Calculated properties

DFT (r2SCAN) gives IrPd3B2 [Pm] an energy of formation of -0.24 eV/atom.
r2SCAN+U predicts that CoMgO24P6Sn2V3 [P1] has a sizes of spin moments (with spin-orbit coupling, Co) of 2.57 μB and a net spin moment (with spin-orbit coupling) of 2.00 μB per formula unit.
DFT (r2SCAN) gives Ba2CaO6Pa [P2_1/c] a site moments (Pa) of 0.06 μB.
DFT (r2SCAN) predicts that ScHf3Zr3 [P63/m] has an absorption of a small sphere in water (400 to 700 nm) of 12 μm²/μm³ and an absorption of a small sphere in water (700 to 1350 nm) of 4.6 μm²/μm³.
DFT (r2SCAN) gives Cu3In2Pd4 [C2/m] an electrons per atom (filled shells, In 5p) of 2.2 and a band centre from the Fermi level (filled shells, In 5p) of -3.71 eV.
hybrid DFT (HSE06) predicts that EuAtCl [Pnma] has a computed least direct gap of 3.19 eV.
hybrid DFT (HSE06) predicts that Br6CsNaSn [P312] has a computed least direct gap of 3.26 eV, a computed band gap with spin-orbit coupling of 3.12 eV and a computed least direct gap with spin-orbit coupling of 3.13 eV.
DFT (r2SCAN) gives rock-salt MnN [Fm-3m] a shear modulus of 130 GPa, a Young's modulus of 322 GPa, a Poisson ratio of 0.24, a density of 6.23 g/cm³, a hydrostatic bulk modulus of 204 GPa and a universal anisotropy index of 0.04. When MnN (I4/mmm) is measured, the bulk modulus is 173 GPa (powder, X-ray diffraction in a diamond anvil cell).
r2SCAN+U gives Zn3Cr4PaO12 [Im-3] a reflectance (450 nm) of 19 %, a reflectance (550 nm) of 18 %, a reflectance (633 nm) of 21 % and a reflectance (650 nm) of 21 %.
DFT (r2SCAN) predicts that BaRh2SnSb [P4/nmm] has a nearest neighbours (Rh–Sb) of 2.67 Å, a nearest neighbours (Rh–Sn) of 2.70 Å and a nearest neighbours (Ba–Rh) of 3.52 Å.
DFT (r2SCAN) predicts that BInPt4 [C2/c] has a mean interband ε2 from 800 to 2500 nm of 34.
DFT (r2SCAN) gives the 155Gd nuclear gamma resonance (NGR) spectrum of GdTl3 [Pm-3m] an isomer shift against a source in SmPd3 (Gd) of 0.61 mm/s and a quadrupole coupling (Gd) of -0.12 mm/s.
DFT (r2SCAN) predicts that LuAg5F8 [I-4] has a mean electron mass of 0.49 m_e.
DFT (r2SCAN) predicts that HfNScZr2 [P4/mmm] has an electrons per atom (filled shells, N 2p) of 4.1 and a band centre from the Fermi level (filled shells, N 2p) of -4.67 eV.
DFT (r2SCAN) gives GePtYb [Pnma] an electrons per atom (filled shells, Ge 4s) of 1.3, a band centre from the Fermi level (filled shells, Ge 4s) of -9.06 eV, an electrons per atom (filled shells, Ge 4p) of 2.8 and a band centre from the Fermi level (filled shells, Ge 4p) of -3.32 eV.
r2SCAN+rVV10 predicts that Bi2Ca3Sb [P6_3/mcm] has a volume of 33.5 Å³/atom.